Simulation summary

Task: estimate the B3LYP result for Mo2S3 (P21/m).
Answer: mean atomic volume 17.4 Å^3/atom
In experiments on it, the volume is 16.48 Å³/atom (diffraction).

Task: estimate the BEEF-vdW result for Ni2ZrAl (Fm-3m).
Answer: cell parameter a 6.149 Å
Experiment gives it a = 6.123 Å (Cu2MnAl type).

Q: What does revPBE, Reuss's bound, as under hydrostatic pressure give for BaV2O6·H2O (P2_12_12_1, orthorhombic) (remark: it relaxed far from the starting structure)?
A: The bulk modulus B_0 is 14 GPa.

Q: What does r2SCAN give for Bi2 Cl8 Hg3 S2 (C2/m, monoclinic)?
A: The mean atomic volume is 27.4 Å^3/atom.
When Bi2 Cl8 Hg3 S2 (C2/m) is measured, the volume is 26.40 Å³/atom (293 K, diffraction).

Q: What does MS2 give for 2H-tungsten diselenide (P6_3/mmc, hexagonal)?
A: The mean atomic volume is 21.7 Å^3/atom.
As measured, it has a volume of 20.15 Å³/atom (diffraction).

Task: estimate the r2SCANh result for thio-LISICON Li4GeS4 (structure from r2SCAN relaxation).
Answer: calculated smallest valence-to-conduction band separation at the same k-point 3.67 eV
As measured, it has a band gap of 4.13 eV (orthorhombic).

Q: What does BLYP give for Fe1 Ge1 H6 O6 (P1, triclinic)?
A: The bulk modulus B_0 is 67 GPa.
In the lab, Fe1 Ge1 H6 O6 (tetragonal stottite, P42/n) shows a bulk modulus of 78.4 GPa (single crystal, 300 K, high-pressure single-crystal X-ray diffraction).

Task: estimate the r2SCAN+rVV10 result for spinel silicon nitride.
Answer: crystal cohesive energy 6.01 eV/atom
Experiment gives Si3N4 (α, P31c) a cohesive energy of 3993.2 kJ/mol.

Task: estimate the LAK result for wolframite-type indium tantalate.
Answer: ΔH_f -2.75 eV/atom

Task: estimate the RPBE result for Nb5Ga3 (I4/mcm).
Answer: ΔH_f -0.32 eV/atom
When it is measured, the formation enthalpy is -212 kJ/mol, or -0.275 eV per atom (give or take 0.018, by direct synthesis calorimetry).

Q: What does HSE06 with spin-orbit coupling give for antimony selenoiodide (Pnma, orthorhombic) (r2SCAN+rVV10 optimized structure)?
A: The calculated smallest valence-to-conduction band separation at the same k-point is 1.85 eV.

Task: estimate the r2SCAN+D4 result for anatase (titanium dioxide) (remark: without LO-TO splitting).
Answer: highest phonon wavenumber at q = 0 (without LO–TO splitting) 637 cm⁻¹
Experimentally, it has a highest zone-centre phonon of 639 cm⁻¹ (anatase, powder, Raman).

Task: estimate the r2SCAN result for tetraindium tritelluride (Pnnm, orthorhombic).
Answer: cell parameter a 12.965 Å, length of lattice vector b 16.082 Å and c lattice constant 4.455 Å
Experimentally, In4Te3 (Pnnm) has a = 12.756, b = 15.63, c = 4.441 Å (diffraction, on the paper's own axes).

Q: What does PBE0 give for FeB-type YPt?
A: The cell parameter a is 6.997 Å, the length of lattice vector b is 4.538 Å and the c lattice constant is 5.562 Å.

Q: What does optB86b-vdW give for hexagonal magnesium diboride?
A: The second-order elastic constant C33 is 265 GPa, the second-order elastic constant C44 is 72.6 GPa and the second-order elastic constant C66 is 184 GPa.

Q: What does vdW-DF-cx give for MoPt2-type VPt2?
A: The magnetization M is 0.00 μB per atom.

Task: estimate the optB86b-vdW result for Aurivillius-phase strontium bismuth niobate (Cmc2_1, orthorhombic).
Answer: mean atomic volume 13.8 Å^3/atom
In experiments on it, the volume is 13.53 Å³/atom (diffraction).

Q: What does optB86b-vdW give for L12 ZrRh3 (Pm-3m)?
A: The P-wave velocity is 5.94 km s⁻¹, the transverse sound speed c_T is 3.30 km s⁻¹ and the characteristic Debye temperature Θ is 440 K.
In experiments on it, the Debye temperature is 436 K (calorimetric).

Q: What does HSEsol give for wurtzite aluminum nitride (P6_3mc, hexagonal)?
A: The calculated band gap is 5.68 eV.
Experimentally, it has a band gap of 6.1 eV (direct).

Q: What does HSE06 give for WB4 (P63/mmc)?
A: The ΔH_f is -0.25 eV/atom.

Task: estimate the vdW-DF3-opt2 result for Au2 Y1 (I4/mmm, tetragonal).
Answer: ΔH_f -0.92 eV/atom
In the lab, it shows a formation enthalpy of -253.8 kJ/mol (high-temperature direct synthesis calorimetry).

Q: What does PBEsol give for wurtzite gallium nitride?
A: The mean atomic volume is 11.4 Å^3/atom.
As measured, it has a volume of 11.52 Å³/atom (diffraction).

Task: estimate the r2SCAN0 result for triiron aluminide (Fm-3m, cubic).
Answer: cell parameter a 5.896 Å
In experiments on it, a = 5.792 Å (BiF3 type (D03)).

Q: What does LAK give for samarium oxide (C2/m, monoclinic) (remark: 4f levels left out)?
A: The calculated smallest valence-to-conduction band separation at the same k-point is 4.46 eV.
As measured, Sm2O3 (B-form, C2/m) has an optical gap of 5.04 eV (film, 298 K, UV absorption edge).

Task: estimate the LDA result for BaEr2CuO5 (Pnma) (remark: of the electrons alone, at long wavelengths).
Answer: refractive index 2.94 and Δn 1.01

Q: What does r2SCAN+rVV10 give for Be2SiO4 (R-3)?
A: The cell parameter a is 12.444 Å and the c lattice constant is 8.229 Å.
When Be2SiO4 (R-3) is measured, a = 12.45, c = 8.23 Å (phenakite).

Task: estimate the PBE+D3 result for mercurous fluoride (I4/mmm, tetragonal).
Answer: ΔH_f -1.20 eV/atom
In experiments on it, the formation enthalpy is -485 kJ/mol for Hg2F2 (298 K).

Q: What does r2SCAN+rVV10 with independent particles and HSE06's gap, where absorption reaches 1 per μm give for Hg3 K2 S8 Sn2 (Aea2, orthorhombic) (r2SCAN+rVV10 optimized structure) (remark: by direct transitions alone, 0.91 eV above the indirect gap)?
A: The calculated optical band gap is 3.05 eV.
Experimentally, Hg3 K2 S8 Sn2 (Aea2) has an optical gap of 2.4 eV (at an unstated temperature).

Task: estimate the r2SCAN0 result for molybdenum borocarbide (Cmcm, orthorhombic).
Answer: mean atomic volume 10.1 Å^3/atom

Q: What does HSE06+D3 give for rock-salt CaO (Fm-3m)?
A: The calculated smallest valence-to-conduction band separation at the same k-point is 5.72 eV.
Measurements on it find a smallest direct gap of 6.88 eV (NaCl type, single crystal, 2 K, direct gap at X point).

Q: What does LAK give for beta-pyrochlore CsOs2O6 (remark: in its own antiferromagnetic order)?
A: The magnetization M is 0.00 μB per atom.

Task: estimate the r2SCANh result for ilmenite iron(II) titanate (structure optimized with r2SCAN+U).
Answer: calculated smallest valence-to-conduction band separation at the same k-point 1.84 eV